DFT results

Zr3W (Immm) | r2SCAN | transverse elastic wave velocity in the polycrystal 2.310 km/s | Debye temperature from elastic wave velocities 278.4 K
C6H3I3 (C2/c) | r²SCAN+D3(BJ)+SOC | harmonic mean of the directional hole effective masses 1.428 m_0
AgCu4Sn (F-43m) | rMS-RPBEl | formation energy per atom 0.00 eV per atom
TiNi4Al5 (P4/mmm), +2% biaxial strain in the (001) plane, other dimensions held | PBEsol | R(589 nm) 47.92 % | real part of the complex refractive index at 589 nm 2.554 | k at 589 nm 2.643 | real part of the complex refractive index at 193 nm 1.587 | k at 193 nm 2.350
chalcopyrite CdGeP2 (I-42d), (110)-plane biaxial strain: +2.4% | DD-r²SCANH | threshold energy for strong absorption (10 per micrometer) 2.263 eV | R(589 nm) 35.98 % | real part of the complex refractive index at 589 nm 3.978 | k at 589 nm 0.267 | real part of the complex refractive index at 193 nm 1.756 | k at 193 nm 2.582; vs measured: unstrained CdGeP2 (chalcopyrite, I-42d): refractive index 3.15 (at 10600 nm)
ZnMoO4 (Cmcm) | WC (remark: doubtful) | CBM effective mass 3.42 m_0
La5Ga3 (P63/mcm) | PET-OMAD-S (machine-learned potential) | V/N 29.1 Å3/atom; vs measured: La5Ga3 (P4/ncc): volume 30.02 Å³/atom (diffraction)
Mn2Hf3Si4 (C2/m) | PET-OMat-S (machine-learned potential) | V/N 15.3 Å3/atom
MgHg2STe2 (Cm), pressurized to 2 GPa | RS-DDH | theoretical lowest direct bandgap 0.876 eV
MnIr3O8 (R-3m), +2% uniaxial strain along [11-20], other dimensions held | rev-vdW-DF2+SOC | theoretical energy band gap 0.00 eV
ZrPtSi (P63mc) | RPA@r²SCAN | formation energy per atom -1.05 eV per atom
W2MnPtNi2 (P4mm), +1.6% biaxial (100) strain at constant perpendicular cell length | r2SCAN | density of electronic states g(E) within roughly 0.4 eV on either side of the Fermi level 0.780 states/eV per atom | highest spin moment of any atom 3.528 Bohr magnetons
Hf2CrIr2CuGa2 (P-4m2) | MACE-MPA-0 (machine-learned potential) | polycrystalline shear modulus in the Voigt-Reuss-Hill approximation 28.89 GPa | Young's modulus (Voigt–Reuss–Hill average) 82.29 GPa | stiffness matrix element C11 267.8 GPa | stiffness matrix element C12 103.7 GPa | stiffness matrix element C13 166.3 GPa | stiffness matrix element C33 215.2 GPa
V5Cr3 (P4/mmm), +2% [110] uniaxial strain | r2SCAN | density of electronic states g(E) within roughly 0.2 eV on either side of the Fermi level 1.081 states/eV per atom | E(ε) − E(0) -0.510 meV/atom | σ (uniaxial, tension positive) -0.005 GPa
K2BaPtO4 (I-4m2), +2% biaxial strain in the (001) plane | r2SCAN | unit-cell parameter a 6.426 Å | c lattice constant 6.904 Å | theoretical density 5.528 g/cc | mean nearest-neighbour distance 2.256 Å | minimum first-shell coordination distance d_min of K 2.604 Å | d_max from K to its first coordination shell 2.873 Å
BeHg3Te4 (P-4m2) | B3LYP | theoretical lowest direct bandgap 0.807 eV